Simulation summary

La2NiAl4Ge2 in I4/mmm, #139 was studied in DFT-PBEsol, where its incompressibility equals 84 GPa.

Within DFT-PBEsol, Pb2HgS2I2 in C2/m, #12 is found to have a lowest zone-center optical phonon frequency (negative if imaginary) of 30.41 cm⁻¹.

Within DFT-PBEsol, a (10-10) slab of BaO in P63/mmc, #194 (thickness t = 11.7 Å) is found to have an electron affinity (EA) of 1.09 eV. In the lab, BaO (Fm-3m) shows an electron affinity of 1 eV (single crystal, approximate value, optical).

Within DD-RSH-CAM, a substitutional Mo impurity at the Cu site (MoCu) in chalcopyrite CuAlS2 in I-42d, #122 (1 out of 8) is found to have a calculated widest DOS gap near the Fermi level EF of 2.083 eV, a calculated highest occupied to lowest unoccupied eigenvalue gap of 2.083 eV, a total magnetization of the cell of 5 μ_B and a largest on-site spin moment of 3.159 μ_B. In experiments on undoped CuAlS2 (I-42d), the band gap is 3.5 eV (optical absorption and thermoreflectance).

Within DFT (LDA), a substitutional Al impurity at the Zn site (AlZn) (site 1 of 2) in ordered Cd0.25Zn0.75Se0.5Te0.5 in Amm2, #38 (16.7% Al substitution) is found to have a calculated widest DOS gap near the Fermi level EF of 0.230 eV and a calculated highest occupied to lowest unoccupied eigenvalue gap of 0.000 eV.

Within optPBE-vdW, a (110) film of WIr2Al (about 10 Å thick, with Ag for the outermost Al) is found to have an average DOS within approximately ±0.2 eV of the Fermi level of 0.606 states/eV per atom.

Within DFT-PBEsol, a (010)-oriented slab of RbAg2Cl3 (approximately 8 Å thick, indexed in the ordered unit cell, with Na on the outermost Ag sites) is found to have a calculated smallest direct gap of 2.994 eV.

Within DFT-r2SCAN, a (110) slab of Sc5Ru4Au in P4/mmm, #123 (thickness t = 4.5 Å) is found to have a work function of 3.35 eV.

A neutral Rh vacancy in RuRhPt6 in P4/mmm (32-atom cell) was studied in DFT-HSE06, where its average DOS within approximately ±0.4 eV of the Fermi level equals 1.004 states/eV per atom.

The (010) surface of FeCo3Ge in Cmcm (14.1 Å film) was studied in HSE03, where its calculated energy gap equals 0.00 eV.

Within DFT-HSE06, a (110) slab of Hf4CuZn3 in P4/mmm, #123 (thickness t = 6.8 Å) (remark: doubtful: it includes the strain energy of another functional's geometry) is found to have a surface formation energy of 1.87 J m⁻².

BaSrCu2O8 in P1 was studied in DFT-r2SCAN (remark: doubtful: two programs disagree under PBEsol), where its average electron effective mass equals 1.90 m_e.

Ta substituting for V (site 1 of 2) in V3Ru in Cmcm (8.33% Ta) was studied in DFT-PBEsol, where its average DOS within approximately ±0.4 eV of the Fermi level equals 0.691 states/eV per atom.

Within DFT-HSE06, GeAl2O4 in Ama2, #40 is found to have a calculated widest DOS gap near the Fermi level EF of 5.292 eV and a calculated highest occupied to lowest unoccupied eigenvalue gap of 5.292 eV.

Within DFT-PBEsol, Si substituting for Al in Y2CoAl in P4/mmm (1 in 8) is found to have an average DOS within approximately ±0.4 eV of the Fermi level of 0.588 states/eV per atom, a spin polarization near the Fermi level of 1.64 %, a total magnetization of the cell of 4.937 μ_B and a largest on-site spin moment of 0.946 μ_B.

An ultrathin sheet of HfSbSe4 in C2/m, #12 (layer number N = 1) was studied in HSE06+D3(BJ) (remark: doubtful: it includes the strain energy of another functional's geometry), where its ΔEf equals -0.67 eV atom⁻¹.

Within r²SCAN+D3(BJ), a neutral C interstitial in V6RhCu in Pm-3 (32-atom cell, from the pure elements) (remark: doubtful: it includes the strain energy of another functional's geometry) is found to have a formation enthalpy of 0.97 eV.

Within SevenNet-l3i5 (machine-learned potential), Y8FeSb3Te3Se in R-3m is found to have a highest Gamma-point phonon wavenumber of the calculated cell of 165.5 cm⁻¹ and an alloy formation enthalpy from the R-3m parent compounds Y8FeSb3Te4 and Y8FeSb3Se4 of 37.52 meV per atom.

Within SCAN+rVV10, the (0001) surface of InAu3Sn3 in R-3 (11.9 Å film) is found to have an average DOS within approximately ±0.2 eV of the Fermi level of 0.424 states/eV per atom.

Within r²SCAN+rVV10, the (100) surface of SiSn in Pmna (6.3 Å film, hydrogen-capped) is found to have an electron affinity (EA) of 3.55 eV.

Within DFT-PBEsol, a neutral vacancy on the K sublattice (VK) (10-fold site) in K4W2OCl10 in I4/mmm, #139 (pure-element reservoirs, 34-atom supercell) is found to have a formation enthalpy of 2.47 eV.

Within PBEsol+SOC, a (001) slab of FeCo4Ni4 in I4/mmm, #139 (thickness t = 5.2 Å) (remark: doubtful: it includes the strain energy of another functional's geometry) is found to have a surface formation energy of 2.84 J m⁻².

TiVO3 in P21/m, #11 was studied in DFT (LDA) (remark: doubtful: it includes the strain energy of another functional's geometry), where its ΔEf equals -2.90 eV atom⁻¹.

Within SevenNet-0 (machine-learned potential), Cu2MnSiS4 in I-42m, #121 is found to have a ΔEf of -0.51 eV atom⁻¹.

Co2Pt2NiAl in P4mm was studied in PET-OMat-S (machine-learned potential), where its V/N equals 12.8 Å³/atom.

Within optB88-vdW, a neutral vacancy on the As sublattice (VAs) in Pt5TlAs in P4/mmm, #123 (28-site supercell) is found to have an average DOS within approximately ±0.4 eV of the Fermi level of 0.618 states/eV per atom.

A (100) slab of TaRu2Ge in I4/mmm, #139 (thickness t = 10.3 Å) was studied in r²SCAN+SOC, where its average DOS within approximately ±0.2 eV of the Fermi level equals 0.686 states/eV per atom.

Within DFT-PBEsol, AgBC4P4 in P-43m, #215 is found to have a direction-averaged optical dielectric constant of 3.885, a static refractive index n(0) averaged over directions of 1.971 and a ne − no of 0.000.

Within DFT-HSE06, a (010)-oriented slab of La3Pd3Ge (approximately 9 Å thick, indexed in the ordered unit cell, with Sc on the outermost La sites) is found to have an average DOS within approximately ±0.2 eV of the Fermi level of 0.585 states/eV per atom.

The (100) surface of MgCd2SSe2 in Cmc21 (18.9 Å film) was studied in DFT-HSE06, where its electron affinity (EA) equals 4.06 eV.

Within DFT-r2SCAN, a neutral vacancy on the N sublattice (VN) in Zr3IrN in Cmcm, #63 (pure-element reservoirs, 30-atom supercell) is found to have a formation enthalpy of 4.30 eV.

ordered Al2Te0.5S1.5Se in Cm, #8 was studied in DFT-r2SCAN, where its average distance from S to its 3 nearest neighbors equals 2.304 Å and its average distance from Te to its 3 nearest neighbors equals 2.638 Å.